Volume, by material and method

hcp Tb
- calculated, DFT-r2SCAN: 32.81 Å³/atom
- calculated, DFT-PBE: 32.45 Å³/atom
- calculated, HSEsol: 32.18 Å³/atom
- calculated, revTPSS: 30.95 Å³/atom
- calculated, DFT (LDA): 28.81 Å³/atom
- calculated, r²SCANh: 33.34 Å³/atom
- calculated, RPBE: 33.99 Å³/atom
- calculated, DFT-PBEsol: 29.06 Å³/atom
- expt.: 31.97 Å³/atom (diffraction)
- expt.: 32.13 Å³/atom (diffraction)

BaGa(BO3)F2 (P63/m)
- calculated, PET-MAD-S 1.6+D3(BJ) (machine-learned potential): 12.23 Å³/atom
- calculated, DFT-r2SCAN: 12.42 Å³/atom
- calculated, r²SCAN+rVV10: 12.18 Å³/atom
- calculated, r²SCAN+D4: 12.28 Å³/atom
- calculated, DFT-PBEsol: 12.22 Å³/atom
- calculated, SevenNet-l3i5+D3(BJ) (machine-learned potential): 12.66 Å³/atom
- expt.: 12.54 Å³/atom (diffraction)

GdIn (Pm-3m)
- calculated, DFT-PBEsol: 26.19 Å³/atom
- calculated, PET-OMat-S (machine-learned potential): 27.51 Å³/atom
- calculated, DFT-r2SCAN: 27.19 Å³/atom
- expt.: 28.09 Å³/atom (diffraction)

C8H2O4F4·2H2O (P21/c)
- calculated, r²SCAN+rVV10: 9.48 Å³/atom
- expt.: 10.18 Å³/atom (95 K, diffraction)
- expt.: 10.53 Å³/atom (293 K, diffraction)

Ga4HCl6 (Pmn21)
- calculated, r²SCAN+rVV10: 23.63 Å³/atom
- expt.: 24.18 Å³/atom (150 K, diffraction)

C18H16CoN6O2S2 (P-1)
- calculated, r²SCAN+rVV10: 10.21 Å³/atom
- expt.: 10.66 Å³/atom (173 K, diffraction)

BaTiO3 (Pm-3m)
- calculated, SevenNet-0 (machine-learned potential): 13.14 Å³/atom
- calculated, DFT-PBE: 13.08 Å³/atom
- calculated, DFT-r2SCAN: 12.78 Å³/atom
- calculated, DFT (LDA): 12.2 Å³/atom
- calculated, PBE+U: 13.27 Å³/atom
- calculated, PET-OMat-S (machine-learned potential): 13.12 Å³/atom
- calculated, AM05: 12.67 Å³/atom
- expt.: 12.86 Å³/atom (diffraction)

rock-salt NaI
- calculated, revPBE+D3(BJ): 32.3 Å³/atom
- calculated, DFT-PBEsol: 32.84 Å³/atom
- calculated, RPBE: 37.44 Å³/atom
- calculated, DFT-PBE: 34.85 Å³/atom
- calculated, optB86b-vdW: 33.31 Å³/atom
- calculated, PET-OMAD-S (machine-learned potential): 32.9 Å³/atom
- calculated, PBE0: 34.14 Å³/atom
- calculated, DFT (LDA): 30.71 Å³/atom
- expt.: 33.90 Å³/atom (diffraction)